First-principles data

ordered Mg0.6Zn0.4Se0.2Te0.8 (space group R3m) by PET-OMAD-S (machine-learned potential) → formation energy -0.67 eV/atom
Na2CdSbH (space group P4/mmm) by PET-MAD-S 1.6 (machine-learned potential) → bulk modulus 37 GPa
LaAuGa6 (space group P4/mmm) by PET-OMAD-S (machine-learned potential) (remark: without LO-TO splitting) → highest zone-center phonon 247 cm-1
ordered MgVI0.5Br3.5 (space group Cm) by r2SCAN+D3(BJ) (remark: not the ground state) → largest spin moment on one atom 2.699 μB
BAl3P3As (space group Pmm2) by hybrid DFT (HSE06) → electron effective mass 0.37 m_e
MgNiAl2 (space group Cmcm) by DFT (LDA) → formation energy -0.39 eV/atom
Ti3Ru (space group Cmcm) by DFT (r2SCAN) → resistivity at 300 K 36.3 μΩ cm
NaHSe (space group C2) by DFT-PBEsol → electron effective mass 0.36 m_e
MoAlB MAB phase (space group Cmcm) by DFT (LDA) → computed band gap 0.00 eV [measured: band gap = 0 eV (a metal, no gap)]
MnFe2In (space group Fm-3m) by PBEsol+DMFT (remark: not the ground state) → largest lasting moment of a d shell in the paramagnet 3.382 μB, largest instantaneous moment of a d shell 3.581 μB
Ta2V3Nb (space group R-3m) by DFT-PBEsol → elastic constant C33 292.6 GPa, elastic constant C44 56.82 GPa, Drude plasma energy (mean over directions) 3.542 eV, Drude plasma energy (in the basal plane) 3.293 eV, Drude plasma energy (along c) 3.994 eV, resistivity times mean free path, ρλ (mean over directions) 10.87 10⁻¹⁶ Ω m²
TaRhCu2 (space group I-4m2) by DFT (r2SCAN) → volume 13.5 Å³/atom
Sr2Ir2InSi (space group P4mm) by DFT-PBEsol → volume 23.6 Å³/atom
ZnHg3Se4 (space group I-42m) by Stillinger-Weber (force field) → lowest optical phonon at the zone centre (negative if imaginary) 67.67 cm⁻¹
ordered LiNbSe1.5S0.5 (space group P3m1), -3% uniaxial deformation along [11-20] by DFT-PBEsol (remark: without LO-TO splitting) → highest zone-center phonon 423 cm-1
Rb2CaCl4 (space group I4/mmm) by DFT-PBEsol → elastic constant C13 9.77 GPa, elastic constant C33 39.95 GPa, elastic constant C44 6.06 GPa, Poisson's ratio (Hill average) 0.299, longitudinal speed of sound in a polycrystal 3.567 km/s, transverse speed of sound in a polycrystal 1.909 km/s
ordered Zn0.6Mg0.4S0.2Te0.8 (space group R3m), keeping the Cd3Mg2STe4 lattice by hybrid DFT (HSE06) → computed band gap 1.19 eV
YZnGa2 (space group P4/mmm) by WC → formation energy -0.51 eV/atom
Li3SbSe2S2 (space group Fmm2) by r2SCAN+D3(BJ) → formation energy -0.98 eV/atom
TaSiAs (space group P4/nmm) by DFT (LDA) → volume 15.5 Å³/atom [measured: volume = 16.03 Å³/atom (diffraction)]
LiTeO3F (space group C2/m) by rVV10 (remark: doubtful) → hole mass (harmonic mean over directions) 4.317 m_e
Ba2V2Se2OF2 (space group I4/mmm), -0.75% uniaxial deformation along [100] by r2SCAN+D3(BJ) (remark: not the ground state) → largest spin moment on one atom 2.347 μB, energy relative to the unstrained cell 0.442 meV/atom, uniaxial stress, positive in tension -0.987 GPa
SrMg5P4 (space group P-3m1) by SevenNet-0+D3(BJ) (machine-learned potential) → volume 20.6 Å³/atom
AgGaTe2 (space group I-42d) by PET-OMAD-S+D3(BJ) (machine-learned potential) → formation energy -0.12 eV/atom [measured: formation enthalpy = -119.6 kJ/mol (298 K, EMF)]
Zn3CdIn2P2N8 (space group P1) by WC → electron effective mass 0.24 m_e
ordered Mg0.75Zn0.25Se (space group Amm2), (010)-plane biaxial strain: +1% by hybrid DFT (HSE06) → computed smallest direct gap 3.082 eV
ScCo2Si2 (space group I4/mmm) by vdW-DF2 → density of states within about 0.2 eV of the Fermi level 0.592 states/eV per atom
Ba3Sn2O7 (space group Cmmm) by rigid-ion Morse (force field) (remark: without LO-TO splitting) → highest zone-center phonon 742 cm-1
ordered Sn0.5Ge2Si0.5N4 (space group R3m) by PET-OMat-S (machine-learned potential) → bulk modulus 209 GPa
CuAu2NiIn (space group P3m1) by DFT-PBEsol → lowest optical phonon at the zone centre (negative if imaginary) 69.14 cm⁻¹
Na6H4IBr (space group C2/m) by DFT (r2SCAN) → density 2.419 g/cm³, mean distance to the nearest neighbour 2.585 Å, lattice constant a 19.68 Å, lattice constant b 3.859 Å, lattice constant c 6.698 Å, β of the conventional cell 109.7 °
ordered Ge0.5Si2.5C (space group Amm2), under an applied pressure of 4.5 GPa by DFT (r2SCAN) → lattice constant a 3.400 Å, lattice constant b 6.902 Å, lattice constant c 9.974 Å, density 3.364 g/cm³, mean distance to the nearest neighbour 2.051 Å, shortest distance from Si to its first shell of neighbours 1.967 Å